## Bi2O3 (P31c), -3.6% biaxial strain in the (0001) plane, other dimensions held
hybrid DFT (HSE06) results
calculated smallest valence-to-conduction band gap at the same k-point: 2.240 eV
experiment: unstrained Bi2O3 (β, tetragonal, P-421c): band gap 2.58 eV

## rhombohedral Ga2Al3NAs4 (R3m)
MN15-L results
calculated smallest valence-to-conduction band gap at the same k-point: 0.181 eV

## SC16 gallium(III) arsenide
HISS results
calculated smallest valence-to-conduction band gap at the same k-point: 0.336 eV
experiment: GaAs (cubic, F-43m): band gap 1.4 eV (298 K)

## trigonal CaBAsO5 (P3121)
optB88-vdW results
calculated smallest valence-to-conduction band gap at the same k-point: 3.180 eV

## YZrNO2 (I212121), at 8 GPa
hybrid DFT (HSE06) results
calculated smallest valence-to-conduction band gap at the same k-point: 4.082 eV
orientationally averaged effective hole mass (harmonic average): 1.010 m_e

## Ag2Cu2AlInGa2Se4Te4 (C2), +1% biaxial strain in the (100) plane
hybrid DFT (HSE06) results
calculated smallest valence-to-conduction band gap at the same k-point: 1.175 eV

## monoclinic HfPtS4 (P2/m)
r2SCAN+rVV10 results
calculated smallest valence-to-conduction band gap at the same k-point: 1.195 eV

## C28H22O2S4 (P21/c), at 1 GPa
SCC-DFTB+LJ (tight binding) results
calculated smallest valence-to-conduction band gap at the same k-point: 1.411 eV

## tetragonal strontium orthostannate (P42/ncm), under biaxial strain of +3.6% in the (001) plane
LC-ωPBE results
calculated smallest valence-to-conduction band gap at the same k-point: 9.737 eV
experiment: unstrained Sr2SnO4 (Cmce): optical gap 4.6 eV (roughly, at an unstated temperature, by optical absorption)

## rhombohedral Al2B3P4As (R3m), under biaxial strain of -3% in the (0001) plane
TASK results
calculated smallest valence-to-conduction band gap at the same k-point: 1.790 eV

## hexagonal tungstic oxide (P6/mmm), under biaxial strain of -1% in the (11-20) plane
hybrid DFT (HSE06) results
calculated smallest valence-to-conduction band gap at the same k-point: 2.502 eV
strain energy Es: 5.530 meV atom⁻¹
average in-plane normal stress (+ tensile, − compressive): -5.704 GPa
experiment: unstrained WO3 (P21/c): smallest direct gap 3.5 eV (direct optical gap, photoelectrochemical)

## trigonal Hf3PtS6Se2 (P3m1)
hybrid DFT (HSE06) results
calculated smallest valence-to-conduction band gap at the same k-point: 2.034 eV

## brookite (titania), +4.5% shear, axes [010] and [001]
DFT (PBEsol) results
calculated smallest valence-to-conduction band gap at the same k-point: 2.430 eV
experiment: unstrained TiO2 (brookite, Pbca): band gap 3.0 eV

## orthorhombic Cs2CdSe2 (Ibam)
hybrid DFT (HSE06) results
calculated smallest valence-to-conduction band gap at the same k-point: 2.877 eV

## cubic Pb4Al6O12Te (I-43m)
PBEsol0 results
calculated smallest valence-to-conduction band gap at the same k-point: 3.832 eV

## orthorhombic PbCd3SeTe3 (Pmm2), under biaxial strain of +1% in the (001) plane
hybrid DFT (HSE06) results
calculated smallest valence-to-conduction band gap at the same k-point: 2.189 eV
strain energy Es: 0.581 meV atom⁻¹
average in-plane normal stress (+ tensile, − compressive): 0.303 GPa